DFT results

crystal  symmetry  case  experimental value  method  result
Na2Pb2O3  C2/c  -  -  DFT-r2SCAN  mass per unit volume 6.17 g cm⁻³; energy above the convex hull of competing phases -14 meV/atom; atomization energy per atom 3.74 eV/atom
rhombohedral BiInTeSe2  R3m, no. 160  -  -  DFT-r2SCAN  net magnetic moment μ 0.0 μ_B/atom
tetragonal Ca2IBrF2  P4mm, no. 99  -  -  DFT-r2SCAN  r2SCAN high-frequency relative permittivity 3.36
orthorhombic CaTe2Br  Cmcm, no. 63  wavelength: 633, thickness: 10  -  r²SCAN+rVV10, from the optical spectrum  Drude plasma frequency 6.49 eV
tetragonal phosphoryl nitride  P4_1, no. 76  temperature: 300  -  Boltzmann equation in PET-MAD, on a structure that the potential relaxed and DFT didn't  relative coherence contribution to the lattice thermal conductivity at 300 K (BTE, machine-learned potential) 3 %; 4ph share of the total scattering rate of heat-carrying phonons at 300 K (phonon BTE with an ML potential) 16 %; phonon mean free path at 50% cumulative lattice thermal conductivity at 300 K (BTE, machine-learning potential) 18.6 nm
trigonal Sc2AsCl2  P-3m1, no. 164  -  -  DFT-r2SCAN  Drude plasma frequency calculated with r2SCAN 3.18 eV; electrical resistivity of a square nanowire 8 nm wide at 300 K (r2SCAN) 34.5 μΩ-cm; phonon-limited resistivity at 77 K from the Ziman formula (r2SCAN) 3.84 μΩ-cm; phonon-limited temperature coefficient of resistivity α (r2SCAN, 300 K) 0.38 % per K; τ_Drude (300 K, r2SCAN) 15.0 fs; ρ_max/ρ_min over crystal directions in r2SCAN 83.52
Cs2KLuF6  Fm-3m  temperature: 300  -  self-consistent phonons (a learned potential corrected by r²SCAN, on DFT's structure as the potential relaxed it when warm)  static ω_min in the supercell (SCPH, r2SCAN-corrected ML potential, T = 300 K) 26 cm^-1; static-limit frequency of the lowest-lying mode that doubles the unit cell, from SCPH at 300 K with a machine-learned potential corrected to the r2SCAN level 42 cm^-1; static SCPH frequency of the lowest zone-center optical mode at 300 K using an r2SCAN-corrected MLIP 39 cm^-1; σ^A (300 K, SCPH, r²SCAN-corrected ML potential) 0.32; V(300 K) from SCPH with an ML potential corrected to r²SCAN 20.96 A^3/atom; vibrational free energy at 300 K from SCPH with an r2SCAN-corrected potential -35.4 meV/atom
monoclinic dilithium peroxide  C2/c, no. 15  -  Li2O2 (P63/mmc): volume 8.37 Å³/atom (diffraction)  DFT-r2SCAN  volume 9 A^3/atom
rhombohedral CsGa7  R-3m, no. 166  -  -  r²SCAN+rVV10  E_form -0.2 eV/atom
tetragonal ScTiNbO6  P4_2nm, no. 102  -  -  DFT-HSE06  theoretical smallest valence-to-conduction band separation at the same k-point 3.73 eV
rhombohedral Li3InTe2I2  R-3m, no. 166  -  -  r²SCAN+rVV10  static dielectric constant κ 23
tetragonal MgZnGe2As4  I-4, no. 82  -  -  DFT-HSE06  theoretical smallest valence-to-conduction band separation at the same k-point 1.22 eV
ScZrP  Pnma  wavelength: 633, thickness: 10  -  PBEsol, from the optical spectrum  Drude plasma frequency 1.92 eV
Li2LaAs2  P-3m1  -  -  DFT-PBE  volume 23 A^3/atom
Y2C2S  C2/m  -  -  PBEsol with the coupling to phonons  electronic specific heat coefficient γ 4.52 mJ/(mol K²)
K3AlF6  Fm-3m  -  -  DFT-r2SCAN  mass per unit volume 2.75 g cm⁻³; energy above the convex hull of competing phases 18 meV/atom; atomization energy per atom 4.56 eV/atom
hexagonal CaIr3B4  P6_3/m, no. 176  -  -  r²SCAN+rVV10  plasma frequency along the direction where it is highest 4.16 eV; plasma frequency anisotropy ω_p,max/ω_p,mid 3.4
MoBeB  P-6m2  -  -  phonons alone in PBEsol, at 300 K  electron mean free path λ (300 K) 11.9 nm
orthorhombic potassium trichloride  Pnnm, no. 58  -  -  DFT-r2SCAN  r2SCAN high-frequency relative permittivity 3.00
NaB3O5  Pnma  -  NaB3O5 (monoclinic, P21/c): formation enthalpy -2299.1 kJ/mol (298 K)  r²SCAN+rVV10  E_form -2.5 eV/atom
WIrSi  Pnma  -  -  a learned potential, on a structure that the potential relaxed and DFT didn't  MLIP-relaxed volume (no DFT relaxation) 14.00 A^3/atom; energy of formation ΔE_f from a machine-learned interatomic potential at the geometry optimized with that potential rather than DFT -0.368 eV/atom; ML-potential decomposition energy (negative if stable, structure relaxed by the potential and not by DFT) 81 meV/atom
cubic lithium cesium tungstate  F-43m, no. 216  -  -  DFT-r2SCAN  net magnetic moment μ 0.0 μ_B/atom
tetragonal Li2SrTiO4  I-42m, no. 121  -  -  DFT-r2SCAN  volume 12 A^3/atom
wurtzite-derived magnesium germanium nitride  -  -  MgGeN2 (Pna21): band gap 4.28 eV (film, optical transmittance)  evGW0 from r²SCAN  minimum direct band gap (evGW0) 4.87 eV